Computed values

At the TASK level, SnCl2F (I4/mmm) (remark: doubtful) shows a harmonic mean of the directional hole effective masses of 0.560 mₑ.

According to r2SCAN, KAgC2N2 (R-3m) (-1% uniaxial strain along [1-100]) has a harmonic mean of the directional hole effective masses of 2.675 mₑ, a ΔE vs. the undeformed cell of 0.251 meV per atom and an axial stress under uniaxial loading (tensile positive) of -0.063 GPa.

At the GLLB-SC level, PbHg2S3 (P3m1) (remark: doubtful) shows a harmonic mean of the directional hole effective masses of 0.816 mₑ.

According to MVS, Be2PN3 (Cmc2_1) has a harmonic mean of the directional hole effective masses of 0.940 mₑ.

At the LDA level, SrHfTeO6 (P312) (remark: doubtful) shows a harmonic mean of the directional hole effective masses of 4.960 mₑ.

At the rSCAN level, AlN (Fm-3m) (-3% uniaxial strain along [110], other dimensions held) shows a harmonic mean of the directional hole effective masses of 0.610 mₑ, a ΔE vs. the undeformed cell of 16.56 meV per atom and an axial stress under uniaxial loading (tensile positive) of -22.03 GPa.

According to rVV10, C3H9ClSi (P2_1/m) (at 4 GPa) has a harmonic mean of the directional hole effective masses of 1.412 mₑ.

According to r2SCAN+D4, C4H8N10O8 (P-1) (remark: doubtful) has a harmonic mean of the directional hole effective masses of 6.850 mₑ.

In experiments on unstrained ZrS3 (P21/m), the hole mass is 0.49 m_e (along a, nano-ARPES). According to rev-vdW-DF2, ZrS3 (P2_1/m) (+2.25% shear strain between [001] and [010]) has a harmonic mean of the directional hole effective masses of 0.689 mₑ, a ΔE vs. the undeformed cell of 0.667 meV per atom and a shear stress τ of 0.450 GPa.

According to PBEsol+D3(BJ), C14H14Cl2CdN2O (P-1) (remark: doubtful) has a harmonic mean of the directional hole effective masses of 2.612 mₑ.

At the PBEsol level, KScS2 (P6_3/mmc) shows a harmonic mean of the directional hole effective masses of 0.546 mₑ.

At the r2SCAN level, InAlSb2 (R3m) (+1% biaxial strain in the (0001) plane) shows a harmonic mean of the directional hole effective masses of 0.113 mₑ, a ΔE vs. the undeformed cell of 2.130 meV per atom and a mean in-plane stress (negative in compression) of 1.036 GPa.

At the r2SCAN+D3(BJ)-ATM level, C16F8I2 (P2_1/c) (at 8 GPa) shows a harmonic mean of the directional hole effective masses of 1.565 mₑ.

At the r2SCAN level, SrTaCl7 (P21/m) shows a harmonic mean of the directional hole effective masses of 1.834 mₑ.

According to revTPSS, KAlSe2 (I4/mcm) (+2.4% biaxial strain in the (001) plane) (remark: doubtful) has a harmonic mean of the directional hole effective masses of 1.282 mₑ.

According to LAK, Cd5HgS3Te3 (Cm) (+1.6% biaxial strain in the (001) plane, other dimensions held) has a harmonic mean of the directional hole effective masses of 0.274 mₑ.